{"formula": "γ-copper(I) iodide", "sg": "F4̄3m, No. 216", "case": "-1.5% (111) biaxial strain", "xc": "r2SCAN", "volume [Å³ per atom]": 27.2, "expt.": "unstrained CuI (F-43m): volume 27.74 Å³/atom (diffraction)"}
{"formula": "TiMo₃Co₈", "sg": "P4̄m2, No. 115", "xc": "EAM (force field)", "volume [Å³ per atom]": 13.1}
{"formula": "Ti₆AlInC₂", "sg": "Pmma, No. 51", "xc": "PET-OMat-S (machine-learned potential)", "volume [Å³ per atom]": 14.9}
{"formula": "DyFeCo4", "sg": "P-6m2", "xc": "PET-OMat-S (machine-learned potential)", "volume [Å³ per atom]": 13.9}
{"formula": "Nb₄CN₃", "sg": "Pm3̄m, No. 221", "xc": "r2SCAN", "volume [Å³ per atom]": 10.9}
{"formula": "TaVCSi", "sg": "R3m, No. 160", "case": "+2.25% (0001) biaxial strain", "xc": "MACE-MPA-0 (machine-learned potential)", "volume [Å³ per atom]": 13.3}
{"formula": "Sn₃SiGe₄", "sg": "P3m1, No. 156", "xc": "GFN1-xTB (tight binding)", "volume [Å³ per atom]": 27.0}
{"formula": "rock-salt lithium fluoride", "case": "pressure: 6 GPa", "xc": "PBEsol", "volume [Å³ per atom]": 7.5, "expt.": "LiF (Fm-3m) at ambient pressure: volume 8.17 Å³/atom (diffraction)"}
{"formula": "Sr₂HfZrO₆", "sg": "Pmm2, No. 25", "case": "pressure: 12 GPa", "xc": "optB88-vdW", "remark": "doubtful", "volume [Å³ per atom]": 13.4}
{"formula": "pseudobrookite-type magnesium dititanate", "case": "-2% (001) biaxial strain", "xc": "PBE", "volume [Å³ per atom]": 11.4, "expt.": "unstrained MgTi2O5 (Cmcm): volume 11.37 Å³/atom (diffraction)"}
{"formula": "rock-salt TaC", "sg": "Fm-3m", "case": "+3% uniaxial strain along [001]", "xc": "PBE", "volume [Å³ per atom]": 11.3, "expt.": "unstrained TaC (Fm-3m): volume 11.04 Å³/atom (diffraction)"}
{"formula": "tetrataenite (NiFe)", "case": "pressure: 1.5 GPa", "xc": "PBEsol", "volume [Å³ per atom]": 10.7, "expt.": "NiFe (P4/mmm) at ambient pressure: volume 11.49 Å³/atom (diffraction)"}